Computed values

Q: What does HSE06 hybrid DFT give for B2 Li2 S5 (Cmcm)?
A: The calculated largest spacing between adjacent energy levels near the Fermi level is 3.354 eV and the calculated highest occupied to lowest unoccupied eigenvalue gap is 3.354 eV.

Q: What does DD-r2SCANH give for the point defect Sc_Ca (9-fold site) in As4 Ca3 Cu2 Mg2 (P-3m1) (1/9 substitution) (remark: doubtful)?
A: The calculated largest spacing between adjacent energy levels near the Fermi level is 0.457 eV, the total spin moment ms of the cell is 0.500 μ_B and the maximum site-projected spin moment is 0.192 μ_B.

Q: What does DD-r2SCANH give for zinc blende ZnO?
A: The calculated largest spacing between adjacent energy levels near the Fermi level is 3.137 eV and the calculated highest occupied to lowest unoccupied eigenvalue gap is 3.137 eV.
Measurements on ZnO (F-43m) find a band gap of 3.27 eV (zinc blende).

Q: What does DFT-LDA give for tetragonal SrMoO4?
A: The calculated largest spacing between adjacent energy levels near the Fermi level is 3.683 eV and the calculated highest occupied to lowest unoccupied eigenvalue gap is 3.683 eV.

Task: estimate the HSE06 hybrid DFT result for Ca1 O3 Zn2 (P3m1).
Answer: calculated largest spacing between adjacent energy levels near the Fermi level 2.794 eV and calculated highest occupied to lowest unoccupied eigenvalue gap 2.794 eV

Task: estimate the M06-SX result for Gd2Ti2O7 pyrochlore.
Answer: calculated largest spacing between adjacent energy levels near the Fermi level 5.077 eV, calculated highest occupied to lowest unoccupied eigenvalue gap 5.077 eV and maximum site-projected spin moment 6.886 μ_B
Experimentally, it has a band gap of 3.5 eV (cubic pyrochlore) and an ordered moment of 7 μB (pyrochlore, polycrystal, for Gd, 0.8 K, on the ordered three quarters of Gd spins, intermediate phase, 160Gd-enriched, polarised neutron diffraction).

Task: estimate the DFT (PBEsol) result for Sb substituting for Mg in Mg2PN3 (Cmc21) (12.5% Sb) (remark: doubtful).
Answer: calculated largest spacing between adjacent energy levels near the Fermi level 0.849 eV
Experiment gives undoped Mg2PN3 (Cmc21) a band gap of 5.3 eV (powder, N K-edge X-ray emission and absorption spectroscopy).

Task: estimate the HSE06 hybrid DFT result for a neutral Sr-on-La antisite in SrLaPSe (R3m) (28-atom cell).
Answer: calculated largest spacing between adjacent energy levels near the Fermi level 1.522 eV and calculated highest occupied to lowest unoccupied eigenvalue gap 0.000 eV

Q: What does DD-r2SCANH give for Al4 Ge1 O10 Ti1 (Amm2)?
A: The calculated largest spacing between adjacent energy levels near the Fermi level is 6.527 eV and the calculated highest occupied to lowest unoccupied eigenvalue gap is 6.527 eV.

Q: What does HSE06 hybrid DFT give for the point defect Mg_Sr (4-fold site) in Hf1 O3 Sr1 (Cmcm) (1/8 substitution)?
A: The calculated largest spacing between adjacent energy levels near the Fermi level is 5.731 eV and the calculated highest occupied to lowest unoccupied eigenvalue gap is 5.731 eV.
In the lab, undoped Hf1 O3 Sr1 (cubic perovskite, Pm-3m) shows a band gap of 6.1 eV.

Q: What does r2SCAN0 give for ordered Mg0.875Zn0.125O (Pmmm)?
A: The calculated largest spacing between adjacent energy levels near the Fermi level is 7.015 eV and the calculated highest occupied to lowest unoccupied eigenvalue gap is 7.015 eV.

Task: estimate the r2SCAN meta-GGA result for the point defect Va_Cd× (next to 4 Se) in ordered Mg0.5Cd0.5Se0.75Te0.25 (R3m) (32 atoms per supercell) (remark: doubtful: the moment doesn't fit the electron count, so bands are partly filled on this k-mesh).
Answer: calculated largest spacing between adjacent energy levels near the Fermi level 1.713 eV and calculated highest occupied to lowest unoccupied eigenvalue gap 0.000 eV